Computed values

According to PBE, MgBe₂P₂ (magnesium beryllium phosphide) [No. 164] (remark: without LO-TO splitting) has a highest optical phonon frequency at Γ of 516 cm-1.

According to rigid-ion Morse (force field), Ba₃Zr₂SnO₉ (barium zirconium tin oxide) [No. 123] (remark: without LO-TO splitting) has a highest optical phonon frequency at Γ of 835 cm-1.

According to LDA, fluorite-type CoSi2 [Fm-3m] (+0.8% biaxial strain in the (110) plane) (remark: without LO-TO splitting) has a highest optical phonon frequency at Γ of 346 cm-1.

According to PBEsol, MoSi2-type Au₂Al [No. 139] (at 8 GPa) (remark: without LO-TO splitting) has a highest optical phonon frequency at Γ of 230 cm-1.

At the PBE level, Ge11Si [P3m1] (remark: without LO-TO splitting) shows a highest optical phonon frequency at Γ of 370 cm-1.

According to PBEsol, ordered Al₀.₂₅Ga₀.₇₅N [No. 156] (-2.25% uniaxial strain along [11-20], other dimensions held) (remark: without LO-TO splitting) has a highest optical phonon frequency at Γ of 774 cm-1.

At the PBE+D3(BJ) level, LiH₂N [No. 82] (remark: without LO-TO splitting) shows a highest optical phonon frequency at Γ of 3425 cm-1. As measured, it has a highest zone-centre phonon of 3324 cm⁻¹ (tetragonal lithium amide, powder, Raman microscopy).

At the MACE-MPA-0 (machine-learned potential) level, In₄TeSeS₂ [No. 6] (remark: doubtful: it relaxed to a cell whose proportions differ from the given one's by over 8%; without LO-TO splitting) shows a highest optical phonon frequency at Γ of 281 cm-1.

According to PBEsol, wurtzite AlP [No. 186] (remark: without LO-TO splitting) has a highest optical phonon frequency at Γ of 434 cm-1.

At the PET-OMat-S (machine-learned potential) level, half-Heusler TiCoAs (at 2.5 GPa) (remark: without LO-TO splitting) shows a highest optical phonon frequency at Γ of 284 cm-1.

At the r2SCAN level, Cd4STe3 [Pmm2] (remark: without LO-TO splitting) shows a highest optical phonon frequency at Γ of 253 cm-1.

According to PBE+D3(BJ), CdSCl [No. 11] (remark: without LO-TO splitting) has a highest optical phonon frequency at Γ of 321 cm-1.

According to MACE-MPA-0 (machine-learned potential), Fe₂Co₃Pd₃ intermetallic [No. 47] (remark: without LO-TO splitting) has a highest optical phonon frequency at Γ of 215 cm-1.

At the PBE level, Li₂InGaO₄ (lithium indium gallium oxide) [No. 187] (remark: without LO-TO splitting) shows a highest optical phonon frequency at Γ of 909 cm-1.

At the CHGNet 0.3.0+D3(BJ) (machine-learned potential) level, zinc blende Si₀.₅Ge₀.₅ (at 2 GPa) (remark: without LO-TO splitting) shows a highest optical phonon frequency at Γ of 304 cm-1. Experimentally, Si0.5Ge0.5 (diamond-type random alloy, Fd-3m) has a highest zone-centre phonon of 490 cm⁻¹ (film, 300 K, Raman scattering).

At the MEAM (force field) level, B2 PdAl [No. 221] (-1% biaxial strain in the (110) plane) (remark: without LO-TO splitting) shows a highest optical phonon frequency at Γ of 276 cm-1.